Calculated properties

RbScHgBr6 (P312, No. 149) by r2SCAN -> lattice parameter a 7.121 angstrom, c-axis length 7.568 angstrom, mass per unit volume 4.049 g/cc, nearest-neighbor distance averaged over all atoms 2.770 angstrom
LaScPt2Zn (I-4m2) by r2SCAN -> lattice parameter a 4.092 angstrom, c-axis length 12.44 angstrom, mass per unit volume 10.19 g/cc, nearest-neighbor distance averaged over all atoms 2.786 angstrom, minimum first-shell distance around Zn 2.682 angstrom, maximum first-shell bond length around zinc 2.894 angstrom
Pb3CdSnS5 (R3m, No. 160) by HSE06 -> lattice parameter a 4.125 angstrom, c-axis length 50.53 angstrom, mass per unit volume 6.776 g/cc, nearest-neighbor distance averaged over all atoms 2.891 angstrom
AgIn5Te8 (P-42m, No. 111) by r2SCAN -> lattice parameter a 6.282 angstrom, c-axis length 12.78 angstrom, mass per unit volume 5.609 g/cc, nearest-neighbor distance averaged over all atoms 2.799 angstrom; vs expt.: a = 6.212, c = 12.456 Å (polycrystal, powder X-ray diffraction)
SrYScTe4 (P2/m, No. 10), +1.6% equibiaxial strain in (001) by HSE06 -> lattice parameter a 7.570 angstrom, lattice constant b 4.426 angstrom, c-axis length 8.014 angstrom, mass per unit volume 4.739 g/cc, nearest-neighbor distance averaged over all atoms 3.039 angstrom, minimum first-shell distance around Y 3.037 angstrom
HfPtHg (P21/m, No. 11) by r2SCAN -> lattice parameter a 4.756 angstrom, lattice constant b 5.748 angstrom, c-axis length 4.754 angstrom, mass per unit volume 16.95 g/cc, nearest-neighbor distance averaged over all atoms 2.787 angstrom, avg. distance from Hg to its 12 NNs 3.060 angstrom
AgLi2PS4 (I-42m, No. 121) by HSE06 -> lattice parameter a 5.608 angstrom, c-axis length 10.19 angstrom, mass per unit volume 2.912 g/cc, nearest-neighbor distance averaged over all atoms 2.211 angstrom, minimum first-shell distance around Ag 2.615 angstrom, maximum first-shell bond length around silver 2.615 angstrom
RuPdP (F-43m, No. 216) by r2SCAN -> lattice parameter a 5.558 angstrom, mass per unit volume 9.225 g/cc, nearest-neighbor distance averaged over all atoms 2.407 angstrom
Nb2Ru (P-3m1, No. 164), P = 8 GPa by r2SCAN -> lattice parameter a 4.478 angstrom, c-axis length 5.469 angstrom, mass per unit volume 10.03 g/cc, nearest-neighbor distance averaged over all atoms 2.719 angstrom, minimum first-shell distance around Nb 2.712 angstrom, maximum first-shell bond length around niobium 2.757 angstrom
ordered Sc0.5Al0.5N (I41/amd, No. 141), P = 8 GPa by PBEsol -> lattice parameter a 4.301 angstrom, c-axis length 8.286 angstrom, mass per unit volume 4.332 g/cc, nearest-neighbor distance averaged over all atoms 2.019 angstrom, minimum first-shell distance around Al 1.975 angstrom, maximum first-shell bond length around aluminum 2.152 angstrom
SbCrO3 (R3c, No. 161) by PBEsol -> lattice parameter a 5.472 angstrom, c-axis length 13.58 angstrom, mass per unit volume 6.271 g/cc, nearest-neighbor distance averaged over all atoms 1.984 angstrom
PtSSe (R-3m, No. 166) by r2SCAN+D3(BJ) -> lattice parameter a 3.623 angstrom, c-axis length 32.05 angstrom, mass per unit volume 8.373 g/cc, nearest-neighbor distance averaged over all atoms 2.436 angstrom
CsRbLa2O4 (P-6m2), -1.5% biaxial strain in the (0001) plane by r2SCAN -> lattice parameter a 3.695 angstrom, c-axis length 13.55 angstrom, mass per unit volume 5.808 g/cc, nearest-neighbor distance averaged over all atoms 2.602 angstrom, minimum first-shell distance around Rb 2.981 angstrom, maximum first-shell bond length around rubidium 2.981 angstrom
SrGeV2O8 (C2/m, No. 12) by r2SCAN -> lattice parameter a 8.369 angstrom, lattice constant b 5.515 angstrom, c-axis length 7.156 angstrom, mass per unit volume 3.928 g/cc, nearest-neighbor distance averaged over all atoms 1.784 angstrom, angle between the a and c axes of the conventional cell 92.83 deg
Y5SbBi4 (Immm) by r2SCAN -> lattice parameter a 4.453 angstrom, lattice constant b 6.300 angstrom, c-axis length 22.28 angstrom, mass per unit volume 7.449 g/cc, nearest-neighbor distance averaged over all atoms 3.140 angstrom
MnTe (manganese telluride) (Cmc21, No. 36) by PBEsol -> lattice parameter a 4.378 angstrom, lattice constant b 7.371 angstrom, c-axis length 7.186 angstrom, mass per unit volume 5.228 g/cc, nearest-neighbor distance averaged over all atoms 2.653 angstrom, minimum first-shell distance around Te 2.653 angstrom; vs expt.: MnTe (α, NiAs type, P63/mmc): density = 6.14 g/cm³ (from older lattice constants, X-ray lattice constants)